Compound  Space group  System  Functional  Remark  Result  expt.
Ti2AuB3  P-3m1  -  r2SCAN  -  E_form -0.90 eV atom⁻¹  -
Sr2Mg(BO3)2  C2/m  -  r2SCAN  -  mean atomic volume 11.3 Å³ per atom  volume = 11.35 Å³/atom (113 K, diffraction)
Gd2Re2B2C  C2/m  -  r2SCAN  the magnetic order is undecided  largest atomic magnetic moment 7.00 Bohr magnetons; volume magnetization μ_0M 0.00 T; magnitude of the spin polarisation P at the Fermi energy 0.0 %; E(lowest non-FM order) − E(FM) -1 meV per magnetic atom  -
CuAl5Se8  F-43m  -  r2SCAN  -  largest principal effective mass of holes 1.13 m_e; separation ΔE between the top valence band and the next lower band at the hole band edge 0.31 eV; minimum energy separation to the next conduction band for states near the CBM 0.14 eV; closest approach in energy of the top valence band to the next lower band around the VBM 0.00 eV; splitting between the spin-up and spin-down conduction band minima 0.00 eV; energy separation between the VBM and the opposite-spin valence band edge 0.00 eV  -
Y3MgO  Pm-3m  -  PET-OMat, quasi-harmonic to first order, on a structure that the potential relaxed and DFT didn't  -  direction-averaged linear CTE at room temperature (MLIP) 12.1 10⁻⁶/K; mean linear thermal expansion coefficient from 300 to 1000 K predicted by a machine-learning potential 12.9 10⁻⁶/K; Grüneisen γ (300 K, ML potential) 1.38; α_V K_T (300 K, ML potential) 2.33 MPa/K; axial thermal expansivity along a at room temperature using a machine-learned force field 12.1 10⁻⁶/K; linear thermal expansion coefficient along the b axis at room temperature from a machine-learned potential 12.1 10⁻⁶/K  -
Zr2CS MAX phase  P63/mmc  -  r2SCAN  -  bulk resistivity at room temperature 16.1 μΩ-cm  resistivity = 176 μΩ cm (211 MAX phase, hexagonal, ceramic, 99.2% dense, 293.15 K, four-probe)
LiAuAs2I8  C2  -  HSE06  -  calculated direct gap E_g^dir 2.17 eV  -
PbZn2S3  Pmn21  -  r2SCAN+rVV10  -  mean atomic volume 22.4 Å³ per atom  -
ordered SrMg0.75Hg0.25  Im-3m  -  r2SCAN, for the best-conducting or the mean polarisation  -  lowest plasmon energy ħω_p (highest-conductivity or averaged polarization) 8.58 eV  -
ordered SrCd0.5Zn0.5O2  Cm  -  TASK  -  calculated electronic band gap 2.52 eV  -
CdAs2O6  P-31m  -  HSE06  -  calculated electronic band gap 4.31 eV  -
FeOCl-type ZrNCl  -  -  rev-vdW-DF2  -  calculated electronic band gap 1.84 eV  ZrNCl (R-3m): band gap = 3.0 eV
ordered Cs0.5Rb0.5PbBr3  Pm  -  r2SCAN+rVV10  -  total magnetic moment per atom 0.00 Bohr magnetons per atom  -
Ta2O3BrCl3  C2/m  -  r2SCAN+D4  -  minimum optical vibrational frequency 30 cm^-1; wavenumber of the highest vibrational mode at the Brillouin zone center with TO–LO splitting 954 cm^-1; total hyperbolic bandwidth 651 cm^-1; ω_min of the polar optical modes 39 cm^-1  -
PtI4  C2/c  -  rev-vdW-DF2  -  total magnetic moment per atom 0.00 Bohr magnetons per atom  -
delafossite LuAgO2  -  -  r2SCAN+rVV10  -  ρ_calc 8.48 g/cc; E_hull (compound itself excluded from the hull) 10 meV atom⁻¹; cohesive energy (E_coh) 5.86 eV atom⁻¹  -
Cu2Bi2Te  P-3m1  -  r2SCAN  -  ρ_calc 8.06 g/cc; E_hull (compound itself excluded from the hull) 91 meV atom⁻¹; cohesive energy (E_coh) 2.93 eV atom⁻¹; density of states at the Fermi level 0.138 per eV per atom  -
KAsH2  C2  -  Slack's formula on r2SCAN's elastic constants  -  Slack-model lattice thermal conductivity κ_L at room temperature 1.6 W/(m K)  -
CsSbO2  C2/c  -  r2SCAN+rVV10  -  largest principal effective mass of holes 17.14 m_e; separation ΔE between the top valence band and the next lower band at the hole band edge 1.19 eV; minimum energy separation to the next conduction band for states near the CBM 0.83 eV; closest approach in energy of the top valence band to the next lower band around the VBM 0.93 eV; splitting between the spin-up and spin-down conduction band minima 0.00 eV; energy separation between the VBM and the opposite-spin valence band edge 0.00 eV  -
Ca2TiO4  Pmc21  -  r2SCAN  -  mean atomic volume 12.4 Å³ per atom  -
β-PbTeO3  -  temperature: 300  r2SCAN  -  phonon thermal conductivity κ_ph in the direction where it is highest, from the Boltzmann equation with r2SCAN at room temperature 0.80 W/(m K); worst-direction phonon thermal conductivity k_ph at room temperature (Boltzmann transport, r2SCAN) 0.64 W/(m K); max-to-min anisotropy ratio of the phonon thermal conductivity at room temperature from r²SCAN BTE calculations 1.26; isotropic average of the lattice thermal conductivity tensor at room temperature without isotopic disorder (phonon Boltzmann equation, r2SCAN meta-GGA) 0.69 W/(m K); mode-averaged phonon linewidth normalized by frequency at room temperature with the r2SCAN meta-GGA 7.2 %; off-diagonal share of κ_lat at room temperature with the r2SCAN meta-GGA 43 %  -
ordered In0.5Al0.5F2  I4/mcm  -  r2SCAN, on the structure from r2SCAN  -  high-frequency dielectric constant calculated with r2SCAN 3.19  -
ScAlSe2Br2  P-3m1  -  r2SCAN+D4  -  total magnetic moment per atom 0.00 Bohr magnetons per atom  -
GeAs  P63/mmc  -  r2SCAN+rVV10  -  E_form -0.03 eV atom⁻¹  -
SrPt3In2  P6mm  -  linear response in PBEsol  -  electron-phonon coupling parameter λ_el-ph 0.23  -
CaSn3As4  Pm-3m  -  r2SCAN+rVV10  -  mean atomic volume 23.8 Å³ per atom  -
spinel CdAl2O4  -  -  a calculation of effective masses (r2SCAN on HSE06's structure, without spin-orbit coupling)  -  m_h* along the lightest direction 1.53 m_e; largest principal effective mass of holes 1.53 m_e; separation ΔE between the top valence band and the next lower band at the hole band edge 0.07 eV; minimum energy separation to the next conduction band for states near the CBM 4.02 eV; closest approach in energy of the top valence band to the next lower band around the VBM 0.00 eV  -
ordered Rb1.5K0.5PdO2  C2  -  HSE06  -  calculated electronic band gap 3.10 eV  -
KAlP2O7  P21/c  -  r2SCAN+rVV10  -  total magnetic moment per atom 0.00 Bohr magnetons per atom  -
gamma-CuBr  F-43m  -  r2SCAN+rVV10  -  mean atomic volume 22.2 Å³ per atom  volume = 23.09 Å³/atom (diffraction)
NaSr3F6  R-3m  -  rev-vdW-DF2  -  total magnetic moment per atom 0.00 Bohr magnetons per atom  -
double perovskite Ba2MgWO6  Fm-3m  -  r2SCAN  -  E_form -3.01 eV atom⁻¹  -